DFT results

When As₆Ga₄In₃N (Cm) is calculated with r2SCAN meta-GGA, the formation enthalpy is -0.34 eV/atom.
We ran GGA-PBEsol on C₈Si₅Ti₃ (P3m1) and found that its reciprocal of the direction-averaged inverse hole effective mass is 0.523 m_e.
We ran TPSS on B₆TiV (Cm) and found that its electronic DOS in a window of about ±0.2 eV centered on the Fermi energy is 0.221 states/eV per atom.
When TeO₃ (tellurium trioxide) (R3̄c) (+2.25% shear deformation between [11̄00] and [112̄0]) is calculated with GGA-PBEsol, the strain energy per atom is 2.012 meV per atom and the shearing stress (τ) is 2.452 GPa.
We ran MS-PBEl on In₅NSb₄ (Cmmm) and found that its electronic DOS in a window of about ±0.2 eV centered on the Fermi energy is 0.447 states/eV per atom.
We ran r2SCAN meta-GGA on Ge₉Si₂Sn (P4̄m2) and found that its formation enthalpy is 0.04 eV/atom.
We ran GGA-PBEsol on PbPd (Cmcm) and found that its θD from elastic constants is 176.0 K.
We ran r2SCAN meta-GGA on GaBi (P2/m) and found that its electronic DOS in a window of about ±0.2 eV centered on the Fermi energy is 0.464 states/eV per atom and its mean Fermi velocity ⟨vF⟩ is 10.19 10⁵ m/s.
When AgAuCs₂Se₂ (P6̄m2) (same cell size and shape as Cs₂AgAuTe₂) is calculated with LDA+SOC (remark: doubtful: the gap is so narrow that the bands may be crossed or inverted), the calculated lowest direct band-gap energy E_dir is 0.130 eV.
We ran MACE-MPA-0 (machine-learned potential) on Nb5IrGa2 (I4/mmm) and found that its lowest zone-centre optic mode frequency (negative when imaginary) is 44.45 cm-1.
When C12H4F4Cl2O2 (P-1) is calculated with HSE06+D3(BJ), the calculated lowest direct band-gap energy E_dir is 2.516 eV.
When PtRu (P4/mmm) (+2.25% shear deformation between [001] and [100]) is calculated with PET-OMAD-S (machine-learned potential), the strain energy per atom is 4.433 meV per atom and the shearing stress (τ) is 4.450 GPa.
We ran GGA-PBEsol on AlHfPd₆ (Cmmm) (Cmmm ordered phase) and found that its calculated energy gap is 0.00 eV.
We ran GGA-PBEsol on CaO₆PbSn₂ (P4/mmm) (remark: without LO-TO splitting) and found that its maximum zone-center phonon frequency (no LO-TO splitting) is 800 cm-1.
When antifluorite dimagnesium carbide is calculated with optB88-vdW, the effective mass of electrons is 0.26 m_e.
When CeCoIrSi₂ (I4̄m2) is calculated with MACE-MPA-0 (machine-learned potential), the formation enthalpy is -0.90 eV/atom.
We ran revTPSS on K2NiF4-type calcium orthogermanate and found that its mean atomic volume is 11.8 Å³/atom. As measured, Ca2GeO4 (Pnma) has a volume of 14.46 Å³/atom (295 K, diffraction).
When AuCa₂IO₂ (R3̄m) (+1.5% (101̄0) biaxial strain) is calculated with r2SCAN meta-GGA, the calculated lowest direct band-gap energy E_dir is 3.100 eV.
When Co4Zn3Sn (I4/mmm) is calculated with SevenNet-0 (machine-learned potential), the K0 is 161 GPa.
When AlPd₆Sn (Amm2) is calculated with HSE06 hybrid DFT, the calculated energy gap is 0.00 eV.
When Nb₆O₁₆Pb (Amm2) is calculated with SevenNet-l3i5 (machine-learned potential), the mean atomic volume is 13.6 Å³/atom.
When IrSi4O10 (P4/ncc) (on the lattice of CoSi4O10) is calculated with BEEF-vdW, the maximum atom-resolved spin moment is 1.821 μ_B.
We ran GGA-PBEsol on CrMnPd₆ (P4/mmm) (same cell size and shape as CrMnNi₆) and found that its calculated energy gap is 0.00 eV.
We ran DFT-LDA on PtSn4S10 (P-3m1) and found that its calculated lowest direct band-gap energy E_dir is 1.379 eV.
We ran r²SCAN+D3(BJ) on AgC₆F₅ (pentafluorophenylsilver) (Cmcm) and found that its mean atomic volume is 12.5 Å³/atom. As measured, it has a volume of 13.15 Å³/atom (173 K, diffraction).
We ran HSE06 hybrid DFT on Cu3Au-type Ni₃Sn (-0.5% (001) biaxial strain) and found that its calculated energy gap is 0.00 eV. Experimentally, unstrained Ni3Sn (P63/mmc) has a band gap of 0 eV (metallic, no gap).
When Cr₅Ga₂Ti (P4̄m2) is calculated with PET-OMat-S (machine-learned potential), the mean atomic volume is 12.7 Å³/atom.
We ran HSE06 hybrid DFT on AgIn3N2Se2 (P-4m2) and found that its calculated energy gap is 0.00 eV.
When SiS₂ (silicon disulfide) (I4/mcm) is calculated with SCAN+rVV10, the calculated lowest direct band-gap energy E_dir is 3.090 eV.
When Cr₄Ir₄Ru (Imm2) is calculated with GGA-PBEsol (remark: doubtful: the average over energy may be far from the value at the Fermi level itself, and can even change the other way), the electronic DOS in a window of about ±0.2 eV centered on the Fermi energy is 1.155 states/eV per atom.
We ran HSE06 hybrid DFT on Au₃BaSi (P4/nmm) and found that its electronic DOS in a window of about ±0.2 eV centered on the Fermi energy is 0.437 states/eV per atom.
When Au₂GaSn₂ (Cmc2₁) ([010] axis strained uniaxially by -2.4%) is calculated with GGA-PBEsol, the calculated energy gap is 0.00 eV.